Computed values

Within GGA-PBEsol, Cu₂InGaO₄ [P3̄m1] is found to have an enthalpy of formation of -1.24 eV atom⁻¹.
A substitutional gallium impurity (Ga_Si) in hexagonal diamond silicon (doped with 25% gallium) was studied in GGA-PBEsol, where its cell parameter a equals 3.798 angstrom and its lattice parameter c equals 6.699 angstrom.
Within GGA-PBEsol, a neutral In vacancy in PtIn2 [Fm-3m] (24-atom cell) is found to have an average DOS within approximately ±0.4 eV of the Fermi level of 0.386 states/eV per atom.
A zirconium-for-tungsten substitution (Zr_W) in C11b tungsten disilicide (on 1 of 9 sublattice sites) was studied in GGA-PBE, where its cell parameter a equals 3.247 angstrom, its lattice parameter c equals 7.950 angstrom, its average distance from the dopant site to its 10 nearest neighbors equals 2.689 angstrom and its change in average atomic volume equals 2.118 %.
Within GGA-PBE, a bromine-for-selenium substitution (Br_Se) (next to 4 Hg) in Hg₃Zn₃S₄Se₂ [P3m1] (on 1 of 6 sublattice sites) is found to have a calculated energy of the lowest unoccupied state relative to the highest occupied state of 0.000 eV.
LiLu₂Pt [Fm3̄m] was studied in GGA-PBEsol, where its enthalpy of formation equals -0.69 eV atom⁻¹.
Al₅P₃As₂ [R3m] was studied in rSCAN (remark: doubtful: it includes the strain energy of another functional's geometry), where its enthalpy of formation equals -0.70 eV atom⁻¹.
A neutral hydrogen interstitial (Hᵢ) in TaMoC₂ [P6̄m2] (36-atom cell, chemical potentials of the pure elements) was studied in PET-OMAD-S (machine-learned potential), where its ΔEf equals -0.06 eV.
Within GGA-PBEsol, alpha-PbO2-type tin dioxide is found to have a calculated E_gap of 1.21 eV. As measured, SnO2 (Pbcn) has a band gap of 3.74 eV (film, optical transmission).
Within r²SCAN, the 3C-silicon carbide(110) surface [F4̄3m] (slab thickness 6.2 Å, H-passivated) is found to have a calculated direct band gap of 2.872 eV. Measurements on bulk SiC (cubic, F-43m) find a smallest direct gap of 6.0 eV (300 K).
Al₂GaB₃N₆ [Cm] was studied in PET-OMat-S (machine-learned potential), where its volume equals 8.5 Å³/atom.
Within GGA-PBE, Ti₃CN₂ [Immm] (remark: doubtful: it includes the strain energy of another functional's geometry) is found to have an enthalpy of formation of -1.52 eV atom⁻¹.